C16H24AgKN4O12 (I4/m): theory against experiment

Volume. Experiment gives 9.69 Å³/atom (100 K, diffraction). Calculations give 9.08 Å³/atom with r2SCAN+rVV10.